First-principles data

When strontium titanium nitride (SrTiN$_{2}$) (No. 166) (on the lattice of SrHfN2) is calculated with DFT-LDA, the calculated E$_{g}$ is 0.00 eV. Experiment gives unstrained SrTiN2 (P4/nmm) a band gap of 1.63 eV (polycrystal, optical absorption edge).
When TiZrHfBa$_{3}$O$_{9}$ (No. 156) is calculated with M06-SX, the calculated E$_{g}$ is 4.72 eV.